compound & space group & system & method & remark & result & measured \\
\hline
rhombohedral Be₃HgTe₃S & No. 160 & - & MACE-MPA-0 (machine-learned potential) & - & atomic volume 23.6 Å³ per atom & - \\
tetragonal YCu₄(001) slab & No. 139 & 6.7 Å thick film & HISS & - & E_vac − EF 3.42 eV & - \\
tetragonal AgInSn₂ & No. 123 & - & MACE-MPA-0 (machine-learned potential) & - & Voigt–Reuss–Hill shear modulus 8.72 GPa; Young's modulus (Voigt–Reuss–Hill average) 24.47 GPa; stiffness matrix element C11 60.42 GPa; stiffness matrix element C12 33.00 GPa; stiffness matrix element C13 36.05 GPa; stiffness matrix element C33 46.98 GPa & - \\
Mg₃Y₃Pd₂Au & - & film, in (101̄0) orientation,, slab thickness of about 13 Å, surface indexed in the ordered cell & LDA & - & E_vac − EF 3.37 eV & - \\
BiGaO3 & Pcca & (001) surface, 14.9 Å film & HISS & - & ionization potential (IP) 5.87 eV & - \\
orthorhombic iron monoaluminide & No. 74 & - & PET-OMat-S (machine-learned potential) & - & formation enthalpy -0.29 eV/atom & FeAl (Pm-3m): formation enthalpy -50 kJ/mol, or -0.26 eV/atom (thermochemical measurement) \\
TiWO5 & Cm & (010) surface, 9.4 Å film & HISS & - & ionization potential (IP) 8.22 eV & - \\
Au₂SnBi & - & film, in (001) orientation,, t_film ≈ 8 Å, surface ∥ parent {10-10}_hex, Sb replacing the outermost Bi & LDA (VWN) & - & electronic DOS in a window of about ±0.2 eV centered on the Fermi energy 0.463 states/eV per atom & - \\
trigonal SnPtSSe₃ & No. 156 & neutral Hᵢ, 24-atom host supercell, chemical potentials taken from the elemental phases & MACE-MPA-0 (machine-learned potential) & doubtful: it includes the strain energy of another functional's geometry & E_form 0.08 eV & - \\
tetragonal MgSc₂Mn(110) slab & No. 123 & 6.7 Å thick film & GGA-PBEsol & - & E_vac − EF 3.57 eV & - \\
hexagonal Ba₄PdCuZn₂(112̄0) slab & No. 187 & 4.5 Å thick film & GGA-PBEsol & - & surface formation energy 0.52 J m-2 & - \\
tetragonal AgIn₄AlTe₈ & No. 111 & - & HSE & - & theoretical largest gap near EF 1.168 eV; theoretical gap between the highest occupied and lowest unoccupied levels 1.168 eV & - \\
orthorhombic Mg₂Y₂Cu & No. 72 & - & GGA-PBEsol & - & ΘD (elastic) 265.4 K & - \\
tetragonal Ba₂Au₃InGa₄ & No. 115 & neutral Ga_Au (5-fold site), 30 atoms per supercell & LDA & - & electronic DOS in a window of about ±0.4 eV centered on the Fermi energy 0.473 states/eV per atom & - \\
tetragonal Ba₂IrBiN & No. 123 & Pt_Ir, 1 out of 6 & GGA-PBEsol & - & electronic DOS in a window of about ±0.4 eV centered on the Fermi energy 0.407 states/eV per atom & - \\
rhombohedral GaAl₃BAs₅(112̄0) slab & No. 160 & 7.8 Å thick film & MS-PBEl & - & ionization potential (IP) 5.22 eV & - \\